Calculated properties

[r²SCAN+rVV10] lanthanum zirconium oxide La3ZrO [Pm-3m], (100) surface: surface energy σ = 1.10 J m⁻²
[r²SCAN+rVV10] lanthanum antimonide La5Sb3 [P6_3/mcm], (11-22) surface: electron work function = 2.97 eV
[r2SCAN] Lu3O12Sb5(310) [I-43m] (remark: may be polar): surface energy σ = 0.89 J m⁻²
[r²SCAN+rVV10] K2O8PbSe2 [R-3m]: total magnetic moment per atom = 0.00 Bohr magnetons per atom
[r2SCAN] cerium gallium nitride Ce3GaN [Pm-3m]: incompressibility = 47 GPa
[r²SCAN+rVV10] Hf3SiO8 [C2], no spin: density = 9.13 g cm⁻³, atomization energy per atom = 7.61 eV atom⁻¹
[r2SCAN] NiO [Fm-3m]: weighted surface energy γ̄ (Wulff shape) = 1.131 J m⁻², flatness of the equilibrium crystal shape = 1, elongation of the equilibrium crystal habit = 1, E_form (5 nm NP) = -1.073 eV atom⁻¹
[r2SCAN] barium bismuth scandium oxide Ba2BiScO6 [Fm-3m]: volume = 14.7 Å3/atom
[HSEsol] ordered Hg0.75Cd0.25Te [P-43m]: computed minimum vertical gap between the valence and conduction bands = 0.29 eV, density = 7.48 g cm⁻³, energy relative to the most stable decomposition products = 2 meV per atom
[r²SCAN+rVV10] CsSCN [Pnma]: E_form = -0.58 eV atom⁻¹ [measured: formation enthalpy -50 kcal/mol, or -0.542 eV/atom (298 K, thiocyanate)]
[r²SCAN+rVV10] intermetallic La2Ni2In [Pbam]: total magnetic moment per atom = 0.00 Bohr magnetons per atom
[r2SCAN] YTiNi [P4/nmm], interstitial Sb: total magnetic moment of the cell with one extra Sb atom relative to the pristine cell = 0.00 μ_B
[the study of doping limits (r²SCAN, against HSE06's band edges)] Ba3Sc2O5Se [P4/mmm]: n-type doping limit below the CBM = -0.41 eV, p-type pinning level E_pin − E_VBM = -0.02 eV
[r2SCAN] barium tin oxide Ba3SnO5 [P4/ncc]: volume = 19.2 Å3/atom
[HSE06] Tm3Au3Sb4 [I-43d] (remark: 4f levels left out): computed band-gap energy = 0.97 eV
[r2SCAN] Al2CN2Ti5(10-11) [R3m]: surface energy σ = 2.12 J m⁻²
[HSE06] Lu2CdS4 [Fd-3m]: computed minimum vertical gap between the valence and conduction bands = 2.13 eV, computed E_g (with SOC) = 2.07 eV [measured: band gap 2.5 eV (powder, 300 K, optical)]
[r2SCAN] plutonium antimonide PuSb3 [C2/m]: mean formation energy of a set of vacancies = 0.34 eV
[PET-OMat, by classical dynamics] neodymium palladium phosphide NdPdP [P6_3/mmc], temperature: 1200: mean α_L (300–1200 K) from uMLIP molecular dynamics = 14.0 ppm/K
[r²SCAN+rVV10] CdF2O6S2 [P-3]: volume = 14.2 Å3/atom
[r²SCAN+rVV10] SrPb3S4 [Cmmm]: static dielectric constant for point-charge screening = 117.4
[r2SCAN] Lu3CoC4 [Immm]: volume = 12.5 Å3/atom
[revTPSS] Ta4NbRe3 [Pmmm]: total magnetic moment per atom = 0.00 Bohr magnetons per atom
[HSE06] lanthanum bismuth telluride LaBi3Te6 [P2_1/m]: computed minimum vertical gap between the valence and conduction bands = 1.12 eV, computed E_g (with SOC) = 0.21 eV
[r2SCAN] CHf5Sb3(11-22) [P6_3/mcm]: electron work function = 3.86 eV
[BEEF-vdW, on RPBE's structures] Zr2NbSi2 [P4/mbm], (001) surface, slab: large: E_ads(H) from BEEF-vdW = -1.06 eV
[r2SCAN] barium lanthanum manganese oxide Ba3LaMn2O8 [Amm2]: incompressibility = 122 GPa
[r2SCAN] YPd6Ga4 [P-6m2]: total magnetic moment per atom = 0.00 Bohr magnetons per atom
[r2SCAN] intermetallic VPd2 [Immm]: maximum atomic magnetic moment μ_max = 1.56 μ_B, saturation magnetisation μ_0M_s = 0.00 T, spin polarization ratio at the Fermi energy (absolute value) = 0.00 %, energy by which FM order is favored over the best competing order = -119 meV per magnetic atom
[r2SCAN] Ag2CuPS4 [I-4]: volume = 19.9 Å3/atom
[r²SCAN+rVV10] sodium hafnium selenide Na2HfSe3 [C2/m]: density = 5.49 g cm⁻³, energy relative to the most stable decomposition products = -130 meV per atom, atomization energy per atom = 4.37 eV atom⁻¹
[r2SCAN] erbium manganese germanide ErMnGe [Pnma], (210) surface (remark: on (210), N next to Er, H to Mn): activation barrier E_a for NH3(ads) dissociation calculated with the r2SCAN functional = 1.20 eV, E_TS for NH3 dissociation in r2SCAN = -0.007 eV